{"formula": "CrFe4", "sg": "Fmmm", "xc": "r2SCAN meta-GGA", "largest atomic magnetic moment [Bohr magnetons]": 2.75, "μ_0M [T]": 1.89, "absolute spin polarisation at the Fermi level [%]": 8, "magnetic energy difference ΔE = E_other − E_FM (lowest-energy other order) [meV per magnetic atom]": 4}
{"formula": "tetragonal YCo9Si4", "sg": "I4/mcm, tetragonal", "xc": "r2SCAN meta-GGA", "largest atomic magnetic moment [Bohr magnetons]": 1.65, "μ_0M [T]": 0.69, "absolute spin polarisation at the Fermi level [%]": 58, "magnetic energy difference ΔE = E_other − E_FM (lowest-energy other order) [meV per magnetic atom]": 21, "observed": "net moment = 0.114 μB/atom (roughly, at 2 K, from an Arrott plot of magnetisation, on a polycrystal)"}
{"formula": "rhombohedral V3Ru4Si", "sg": "R-3m, rhombohedral", "xc": "r2SCAN meta-GGA", "largest atomic magnetic moment [Bohr magnetons]": 0.91, "μ_0M [T]": 0.19, "absolute spin polarisation at the Fermi level [%]": 56, "magnetic energy difference ΔE = E_other − E_FM (lowest-energy other order) [meV per magnetic atom]": 13}
{"formula": "hexagonal LaVGe3", "sg": "P63/mmc, hexagonal", "xc": "r2SCAN meta-GGA", "largest atomic magnetic moment [Bohr magnetons]": 1.59, "μ_0M [T]": 0.00, "absolute spin polarisation at the Fermi level [%]": 0.00, "magnetic energy difference ΔE = E_other − E_FM (lowest-energy other order) [meV per magnetic atom]": -140}
{"formula": "tetragonal SrMg24Zn4Ni3O32", "sg": "I4/mmm, tetragonal", "xc": "r²SCAN+U", "remark": "the magnetic order is undecided", "largest atomic magnetic moment [Bohr magnetons]": 1.65, "μ_0M [T]": 0.04, "magnetic energy difference ΔE = E_other − E_FM (lowest-energy other order) [meV per magnetic atom]": -64}
{"formula": "orthorhombic CaMg28CoCr2O32", "sg": "Fmm2, orthorhombic", "xc": "HSE06 hybrid DFT", "remark": "the magnetic order is undecided", "largest atomic magnetic moment [Bohr magnetons]": 3.04, "μ_0M [T]": 0.17, "magnetic energy difference ΔE = E_other − E_FM (lowest-energy other order) [meV per magnetic atom]": 19}
{"formula": "Sc6RuBi2", "sg": "P-62m", "xc": "r²SCAN+rVV10", "remark": "the magnetic order is undecided", "largest atomic magnetic moment [Bohr magnetons]": 0.18, "μ_0M [T]": 0.04, "absolute spin polarisation at the Fermi level [%]": 27, "magnetic energy difference ΔE = E_other − E_FM (lowest-energy other order) [meV per magnetic atom]": -4}
{"formula": "cubic Ti3Sn", "sg": "Pm-3m, cubic", "xc": "r²SCAN+rVV10", "largest atomic magnetic moment [Bohr magnetons]": 1.05, "μ_0M [T]": 0.63, "absolute spin polarisation at the Fermi level [%]": 53, "magnetic energy difference ΔE = E_other − E_FM (lowest-energy other order) [meV per magnetic atom]": 12}